Computed values

Within r2SCAN, ordered ZnTe0.25Se0.75 (R3m) is found to have a volume of 24.1 Å³ per atom.

As measured, Li2RhGa (F-43m) has a volume of 13.72 Å³/atom (diffraction). Li2RhGa (F-43m) was studied in r2SCAN, where its volume equals 13.1 Å³ per atom.

Nb5CuB2 (I4/mcm) was studied in r2SCAN, where its volume equals 14.1 Å³ per atom.

Within r²SCAN+rVV10, Cu3TaTe3S (R3m) is found to have a volume of 24.4 Å³ per atom.

Within r2SCAN, half-Heusler GdPdBi is found to have a volume of 25.4 Å³ per atom.

Within r2SCAN, Hf3Pd4Ge2As2 (Immm) is found to have a volume of 17.0 Å³ per atom.

ScMgIn (P63/mmc) was studied in r2SCAN, where its volume equals 22.1 Å³ per atom.

Y2VSbO7 (Imma) was studied in r²SCAN+U, where its volume equals 12.2 Å³ per atom.

Within r²SCAN+U, triple perovskite barium cobalt niobate is found to have a volume of 13.7 Å³ per atom.

Li5InSn (R3m) was studied in r2SCAN, where its volume equals 18.2 Å³ per atom.

WMn2B4 (Immm) was studied in r2SCAN, where its volume equals 8.5 Å³ per atom.

MoRuP (Pnma) was studied in r²SCAN+rVV10, where its volume equals 13.4 Å³ per atom.

Within r2SCAN, Cu6FeTiSe8 (P-42m) is found to have a volume of 21.7 Å³ per atom.

Within r2SCAN, TiNi2Cu (Pmmn) is found to have a volume of 11.8 Å³ per atom.

titanium(IV) carbonate (Pa-3) was studied in r²SCAN+rVV10, where its volume equals 11.6 Å³ per atom.

Ag2CdSnTe4 (I-4) was studied in HSE06, where its volume equals 34.2 Å³ per atom.